Simulation summary

NiCu₅ (010) [#12], 15.1 Å film by DFT-LDA → theoretical energy band gap 0.00 eV
RuCuAl₂ (110) [#123], 8.7 Å film by DFT-LDA → theoretical energy band gap 0.00 eV
InGa₃TeS₃ [#156] by r2SCANh+D4 → theoretical energy band gap 1.14 eV
LiSc₂Pt [#225] by r2SCAN+rVV10 → theoretical energy band gap 0.00 eV
AgCu₂Sn (100) [#31], 4.4 Å film by GGA-PBEsol → theoretical energy band gap 0.00 eV
MgZnO₂ [#123] by PBE0@PBE → theoretical energy band gap 3.98 eV; vs experiment: Mg0.5Zn0.5O (alloy): band gap = 4.5 eV (film)
molybdenum mononitride (112̄0) [#194], 5.7 Å film by r2SCAN meta-GGA → theoretical energy band gap 0.00 eV; vs experiment: bulk MoN (phase not stated): band gap = 0 eV (a metal, no gap)
B₃As₂Sb (112̄0) [#156], 3.5 Å film by HSEsol → theoretical energy band gap 1.89 eV
ScGaAl₂N₄ [#111] by HSE06 hybrid DFT → theoretical energy band gap 4.36 eV
L11 NiCu [R-3m], (10-10) surface, 4.3 Å film by RPBE → theoretical energy band gap 0.00 eV
Li₃Cl₂I (100) [#139], 9.7 Å film by HSE06 hybrid DFT (remark: doubtful: the cell's symmetry or starting geometry may have kept it from a lower structure) → theoretical energy band gap 3.85 eV
L12 Pd₃Fe (111), 6.6 Å film by GGA-PBE → theoretical energy band gap 0.00 eV; vs experiment: bulk Pd3Fe (Pm-3m): band gap = 0 eV (a metal, no gap)
rock-salt strontium sulfide (110) [#225], 12.8 Å film by GGA-PBEsol → theoretical energy band gap 2.10 eV; vs experiment: bulk SrS (rock salt, Fm-3m): band gap = 4.3 eV (indirect)
Na₂LiNi₃O₆ (001) [#2], 18.6 Å film by GGA-PBE → theoretical energy band gap 0.00 eV
CdHgZn₂Se₄ [#6] by GGA-PBE → theoretical energy band gap 0.15 eV
zinc-blende CdSe [F-43m], (110) surface, 11.0 Å film by GGA-PBE → theoretical energy band gap 1.20 eV; vs experiment: bulk CdSe (zincblende, F-43m): band gap = 1.7 eV (300 K)
wurtzite ZnO [P63mc] by HSE06 hybrid DFT → theoretical energy band gap 2.41 eV; vs experiment: band gap = 3.37 eV (powder, 10 K, photoluminescence)
3C-silver (111), 11.7 Å film by PBE+D3(BJ) → theoretical energy band gap 0.00 eV; vs experiment: bulk Ag (Fm-3m): band gap = 0 eV (a metal, no gap)
CdSbS₂Cl [#62] by HSE06 hybrid DFT → theoretical energy band gap 2.43 eV
MoSSe [#8], nanosheet, 1 layer by HSE06@PBE → theoretical energy band gap 2.23 eV; vs experiment: MoSSe (Janus 1H monolayer, P3m1): optical gap = 1.75 eV (monolayer, 77 K, photoluminescence)
Co₃Ni₂ (001) [#12], 11.6 Å film by r2SCAN meta-GGA → theoretical energy band gap 0.00 eV
CrGeTe₂, film with its surfaces parallel to the (101̄0) planes, about 11 Å thick (on the ordered crystal's own axes), with S for the outermost Te by GGA-PBE → theoretical energy band gap 0.00 eV
Ga₄AlAs₅ [#160] by r2SCAN meta-GGA → theoretical energy band gap 0.82 eV; vs experiment: Al0.2Ga0.8As (alloy, F-43m): band gap = 1.76 eV (film, low temperature, -400 mV bias, photocurrent onset)
PbBr2 [P3m1] by r2SCAN+rVV10 → theoretical energy band gap 2.87 eV; vs experiment: PbBr2 (Pnma): optical gap = 3.97 eV (8 K, polarized reflectance)